Simulation summary

Formula & Symmetry & System & experiment & Theory & Remark & Result \\
\hline
Sr₆CN₂S & P4/mmm, No. 123 & - & - & PET-MAD-S 1.6 (machine-learned potential) & - & volume 24.8 Å³ per atom \\
Zr4Hf3N7 & C2/m & +3% biaxial strain in the (001) plane & - & DFT-PBEsol & - & calculated band gap 0.00 eV \\
WPN₃ & Amm2, No. 38 & ε_biax = +1% in the (010) plane & - & DFT-PBEsol & - & volume 13.5 Å³ per atom \\
MgZn₂O₃ & P3m1, No. 156 & +3% (0001) biaxial strain, out-of-plane dimension fixed & - & DFT-PBE & - & hole mass (harmonic mean over directions) 0.793 m_e; energy relative to the unstrained cell 18.46 meV/atom; mean in-plane stress, positive in tension 7.718 GPa \\
zinc sulphide & P6₄22, No. 181 & - & ZnS (α, P63mc): density = 4.087 g/cm³ & DFT-PBEsol & - & density 4.660 g/cm³; mean distance to the nearest neighbour 2.356 Å; lattice constant a 3.743 Å; lattice constant c 8.586 Å; shortest distance from Zn to another atom 2.356 Å \\
rock-salt LaAs & Fm-3m & at 2 GPa & - & WC & doubtful & density of states within about 0.2 eV of the Fermi level 0.122 states/eV per atom \\
CsCl-type IrAl & - & - & a = 2.983 Å (CsCl type), density = 13.709 g/cm³ (X-ray) & DFT-PBEsol & - & lattice constant a 2.992 Å; density 13.59 g/cm³; mean distance to the nearest neighbour 2.591 Å \\
Ba2BiTaO6 & P21/c & - & - & vdW-DF-C09 & - & volume 15.6 Å³ per atom \\
FeYAsS & P4/nmm, No. 129 & AFM stacking of FM (110) layers & - & DFT-PBE & - & density 5.308 g/cm³; mean distance to the nearest neighbour 2.546 Å \\
HfTiSiGe & Pm, No. 6 & - & - & MACE-MPA-0 (machine-learned potential) & without LO-TO splitting & top optical phonon 363 cm⁻¹ \\
BAlN₂ & Pmn2₁, No. 31 & - & - & PBE0@PBE & - & calculated band gap 6.22 eV \\
epsilon-InSe & P-6m2 & - & band gap = 1.31 eV (4 K, near-band-edge photoluminescence peak) & GW (G0W0@PBEsol) & - & calculated smallest direct gap 0.769 eV \\
silver chromium disulfide & R3m, No. 160 & - & volume = 18.11 Å³/atom (diffraction) & DFT-PBE & - & volume 18.5 Å³ per atom \\
Mg₃ZnSe₄ & Pm3̄m, No. 221 & - & - & DFT-PBE & doubtful & density of states within about 0.2 eV of the Fermi level 0.059 states/eV per atom \\
B₂NAs & P3m1, No. 156 & - & - & GFN1-xTB (tight binding) & - & volume 11.7 Å³ per atom \\
CuNi₃Sn₂Bi & Cm, No. 8 & uniaxially strained by -1% along [001] & - & DFT-PBE & - & volume 17.8 Å³ per atom \\
TaNbSe₈ & P422, No. 89 & - & - & DFT-PBE & - & lowest optical phonon at the zone centre (negative if imaginary) 88.14 cm⁻¹ \\
Fe₃Rh & R3̄m, No. 166 & - & - & DFT-r2SCAN & doubtful: it includes the strain energy of another functional's geometry & energy of formation -0.04 eV per atom \\
Cs₂NaSbCl₆ double perovskite & Fm3̄m, No. 225 & - & - & BLYP & - & calculated band gap 3.07 eV \\
wurtzite zinc(II) oxide & - & +2% axial strain along [11̄00] at fixed cross-section & unstrained ZnO (hexagonal, P63mc): electron mass = 0.27 m_e (300 K) & PBE+U & - & mean electron mass 0.20 electron masses \\
MgCoO₂ & Cm, No. 8 & - & - & DFT-PBE & - & shortest distance from Co to its first shell of neighbours 1.952 Å; longest distance from Co to its first shell of neighbours 2.006 Å \\
Cs₂LiScCl₆ & R3̄m, No. 166 & - & volume = 27.66 Å³/atom (diffraction) & SevenNet-l3i5 (machine-learned potential) & - & volume 29.0 Å³ per atom \\
CsAgF₂ & P4/mmm, No. 123 & - & - & DFT-PBEsol & - & lowest optical phonon at the zone centre (negative if imaginary) -172.2 cm⁻¹; mean electronic relative permittivity 3.212; long-wavelength refractive index (mean over directions) 1.792 \\
NiFe & P2/m & - & NiFe (P4/mmm): volume = 11.49 Å³/atom (diffraction) & EAM (force field) & - & volume 11.3 Å³ per atom \\